Computed values

alpha-quartz silicon dioxide(0001) surface in #152, film thickness 9.2 Å by BLYP (remark: doubtful: it includes the strain energy of another functional's geometry) → E_surf 2.12 J/m2 [experiment: SiO2 (quartz, P3121): mean surface energy = 0.78 J/m² (powder)]
Sb6SSe4Te4 in Cm, sheet, 2 layers by DFT-LDA (remark: doubtful) → ionization energy 5.49 eV
VFe in R-3m by DFT (PBEsol) → N(E) within ~0.4 eV of E_F 1.265 states/eV per atom, spin polarisation near the Fermi level 49.34 %, largest local spin magnetic moment μ_spin 0.930 μ_B, free-carrier plasma energy averaged over all directions 5.640 eV, bare in-plane plasma frequency ω_p,ab 5.637 eV, intraband plasma energy for polarisation parallel to the c axis 5.645 eV [experiment: VFe (Pm-3m): ordered moment = 0.91 μB (for Fe, ordered alloy, average Fe moment)]
RuNiSi₄ in #123, Au at the Ru position (Au(Ru)), on 1 of 4 sublattice sites by DFT (PBEsol) → N(E) within ~0.4 eV of E_F 0.261 states/eV per atom
ordered CdS₀.₅Se₀.₅ in #156 by DFT (PBEsol) → unit-cell parameter a 4.214 Å, unit-cell parameter c 20.66 Å
RhCo in #187 by MACE-MPA-0 (machine-learned potential) → ΔH_f 0.05 eV/atom
HfTiSiGeO₈ in #119 by DFT (PBE) → ΔH_f -2.68 eV/atom
Cr2SeTe in P4mm, sheet, 3 layers by DFT (PBE) (remark: doubtful) → N(E) within ~0.2 eV of E_F 0.795 states/eV per atom, spin polarisation near the Fermi level 42.16 %
InGa4As5 in R3m, Mg substituting for Ga (site 1 of 4), 1 in 16 by DFT (PBEsol) → substitution energy 0.31 eV
GaAl₃PSb₃(010) surface in #8, film thickness 4.2 Å by DFT (PBEsol) → ionization energy 5.24 eV
ordered Ta₀.₈Nb₀.₂C, film, in (100) orientation,, ~9 Å thick ({211} of the parent cubic lattice) by DFT (PBE) → unit-cell parameter a 3.164 Å, cell length b 7.758 Å, average nearest-neighbor distance ⟨d_NN⟩ 2.112 Å, height difference Δz between the highest and lowest atoms 7.903 Å
BiSb₃S₆ in #8 by GLLB-SC (remark: doubtful) → orientationally averaged effective hole mass (harmonic average) 0.816 m_e
MgZn₂Se₃(010) surface in #44, film thickness 6.1 Å by HSE06@PBE → theoretical electronic band gap 3.17 eV
Li₃AgCl₃Br(100) surface in #107, film thickness 7.8 Å by HSE03 → ionization energy 6.81 eV
zinc-blende aluminium phosphide(110) surface in #216, film thickness 9.7 Å by PBE+D3(BJ) → ionization energy 5.56 eV
HfSSe in #156, 2D sheet, 5L by DFT-LDA (remark: doubtful) → ionization energy 5.67 eV
ordered W₀.₅Mo₀.₅Te₂ in #8, 2D sheet, 1L by PBE0@PBE → theoretical smallest valence-to-conduction band gap at the same k-point 2.337 eV
Hf₅Ga₃ in #193, Ge at the Ga position (Ge(Ga)), 8.33% Ge doping by r2SCAN meta-GGA → N(E) within ~0.4 eV of E_F 0.601 states/eV per atom
gallium(III) antimonide (GaSb), film, in (110) orientation,, ~11 Å thick, outermost Sb replaced by P by DFT (PBEsol) → electron affinity 4.66 eV
1T-titanium(IV) sulfide in #164, +1.5% biaxial strain in the (0001) plane by LDA (VWN) → N(E) within ~0.4 eV of E_F 0.233 states/eV per atom
In₃GaTeSe₃ in #8, 2D sheet, 1L by PBE+D3 → theoretical electronic band gap 1.35 eV
Y₂ScNbO₇(010) surface in #8, film thickness 4.8 Å by DFT (PBE) → E_surf 1.22 J/m2
GaAlO3 in R-3, (11-20) surface, 9.8 Å film by HSE06@PBE → theoretical smallest valence-to-conduction band gap at the same k-point 4.080 eV [experiment: GaAlO3 (alloy, R-3c): band gap = 6.45 eV (film, XPS energy-loss onset)]
cassiterite (stannic oxide), (100) facet, film thickness 7.2 Å by DFT (PBEsol) → ionization energy 8.02 eV [experiment: SnO2 (P42/mnm): ionisation energy = 7.9 eV]